Simulation summary

1. MgMn(CO3)2 (R-3), start: r²SCAN: G0W0 from r2SCAN fundamental gap from single-shot GW on top of r²SCAN 7.02 eV, G0W0/r2SCAN lowest spin-allowed direct bandgap 7.07 eV, exchange splitting of the conduction band minimum from G0W0 on top of r2SCAN 0.00 eV, exchange splitting of the valence band maximum from G₀W₀ on top of r²SCAN 0.00 eV
2. iron oxyfluoride (Pmn2_1, no. 31), start: r²SCAN: G0W0 from r2SCAN fundamental gap from single-shot GW on top of r²SCAN 3.00 eV, G0W0/r2SCAN lowest spin-allowed direct bandgap 3.07 eV, exchange splitting of the conduction band minimum from G0W0 on top of r2SCAN 0.00 eV, exchange splitting of the valence band maximum from G₀W₀ on top of r²SCAN 0.00 eV
3. KNiO2 (C2/m), start: r²SCAN: G0W0 from r2SCAN fundamental gap from single-shot GW on top of r²SCAN 1.50 eV, G0W0/r2SCAN lowest spin-allowed direct bandgap 1.65 eV, exchange splitting of the conduction band minimum from G0W0 on top of r2SCAN 0.00 eV, exchange splitting of the valence band maximum from G₀W₀ on top of r²SCAN 0.00 eV
4. AgF3Mn (I4/mcm, no. 140), start: r²SCAN: G0W0 from r2SCAN fundamental gap from single-shot GW on top of r²SCAN 2.98 eV, G0W0/r2SCAN lowest spin-allowed direct bandgap 3.04 eV, exchange splitting of the conduction band minimum from G0W0 on top of r2SCAN 0.00 eV, exchange splitting of the valence band maximum from G₀W₀ on top of r²SCAN 0.00 eV
5. cubic perovskite AgNiF3 (Pm-3m), start: r²SCAN: G0W0 from r2SCAN fundamental gap from single-shot GW on top of r²SCAN 3.47 eV, G0W0/r2SCAN lowest spin-allowed direct bandgap 3.53 eV, exchange splitting of the conduction band minimum from G0W0 on top of r2SCAN 0.00 eV, exchange splitting of the valence band maximum from G₀W₀ on top of r²SCAN 0.00 eV
6. kutnohorite C2CaMnO6, start: r²SCAN: G0W0 from r2SCAN fundamental gap from single-shot GW on top of r²SCAN 6.75 eV, G0W0/r2SCAN lowest spin-allowed direct bandgap 6.77 eV, exchange splitting of the conduction band minimum from G0W0 on top of r2SCAN 0.00 eV, exchange splitting of the valence band maximum from G₀W₀ on top of r²SCAN 0.00 eV
7. CrO3Sr2 (Immm, no. 71), start: r²SCAN: G0W0 from r2SCAN fundamental gap from single-shot GW on top of r²SCAN 1.92 eV, G0W0/r2SCAN lowest spin-allowed direct bandgap 2.00 eV, exchange splitting of the conduction band minimum from G0W0 on top of r2SCAN 0.00 eV, exchange splitting of the valence band maximum from G₀W₀ on top of r²SCAN 0.00 eV
8. rhombohedral La2NiMnO6 (R-3), start: r²SCAN: G0W0 from r2SCAN fundamental gap from single-shot GW on top of r²SCAN 2.72 eV, G0W0/r2SCAN lowest spin-allowed direct bandgap 3.22 eV, exchange splitting of the conduction band minimum from G0W0 on top of r2SCAN 0.45 eV, exchange splitting of the valence band maximum from G₀W₀ on top of r²SCAN 0.05 eV; vs measured: La2NiMnO6 (P21/c): band gap = 1.4 eV
9. ilmenite CoMnO3, start: r²SCAN: G0W0 from r2SCAN fundamental gap from single-shot GW on top of r²SCAN 1.17 eV, G0W0/r2SCAN lowest spin-allowed direct bandgap 1.20 eV, exchange splitting of the conduction band minimum from G0W0 on top of r2SCAN 0.33 eV, exchange splitting of the valence band maximum from G₀W₀ on top of r²SCAN 1.12 eV
10. MnNiO4Zn (Imma, no. 74), start: r²SCAN: G0W0 from r2SCAN fundamental gap from single-shot GW on top of r²SCAN 1.33 eV, G0W0/r2SCAN lowest spin-allowed direct bandgap 1.65 eV, exchange splitting of the conduction band minimum from G0W0 on top of r2SCAN 0.28 eV, exchange splitting of the valence band maximum from G₀W₀ on top of r²SCAN 0.22 eV
11. CrO6ScV2 (R3, no. 146), start: r²SCAN: G0W0 from r2SCAN fundamental gap from single-shot GW on top of r²SCAN 1.11 eV, G0W0/r2SCAN lowest spin-allowed direct bandgap 1.11 eV, exchange splitting of the conduction band minimum from G0W0 on top of r2SCAN 0.00 eV, exchange splitting of the valence band maximum from G₀W₀ on top of r²SCAN 0.00 eV
12. C2MnO6Zn (R-3, no. 148), start: r²SCAN: G0W0 from r2SCAN fundamental gap from single-shot GW on top of r²SCAN 5.96 eV, G0W0/r2SCAN lowest spin-allowed direct bandgap 6.08 eV, exchange splitting of the conduction band minimum from G0W0 on top of r2SCAN 0.00 eV, exchange splitting of the valence band maximum from G₀W₀ on top of r²SCAN 0.00 eV